1. chalcopyrite MgSiP2 (I-42d): QSGW with the vertex fundamental gap from vertex-corrected quasiparticle self-consistent GW 2.38 eV, Eg^dir (QSGW + vertex) 2.38 eV; vs experimental value: band gap 2.34 eV (chalcopyrite, UV-vis-NIR transmittance), band gap 2.03 eV (chalcopyrite, 298 K, pseudodirect, E perpendicular to c, photoconductivity)
2. Sr4GeTe2 (I-42d): QSGW with the vertex fundamental gap from vertex-corrected quasiparticle self-consistent GW 1.84 eV, Eg^dir (QSGW + vertex) 1.84 eV
3. Sr4YBiSe4 (I4/m): QSGW with the vertex fundamental gap from vertex-corrected quasiparticle self-consistent GW 2.23 eV, Eg^dir (QSGW + vertex) 2.37 eV
4. NbIrSn (F-43m): QSGW with the vertex fundamental gap from vertex-corrected quasiparticle self-consistent GW 0.91 eV, Eg^dir (QSGW + vertex) 1.36 eV
5. Na2Ba4(O2)5 (C2/m): QSGW with the vertex fundamental gap from vertex-corrected quasiparticle self-consistent GW 6.48 eV, Eg^dir (QSGW + vertex) 6.48 eV
6. KNbSi3O9 (P-6c2): QSGW with the vertex fundamental gap from vertex-corrected quasiparticle self-consistent GW 7.44 eV, Eg^dir (QSGW + vertex) 7.44 eV
7. Ag2Te3O8 (P-1): QSGW with the vertex fundamental gap from vertex-corrected quasiparticle self-consistent GW 3.58 eV, Eg^dir (QSGW + vertex) 3.58 eV
8. tricalcium tellurate (P21/c): QSGW with the vertex fundamental gap from vertex-corrected quasiparticle self-consistent GW 7.13 eV, Eg^dir (QSGW + vertex) 7.44 eV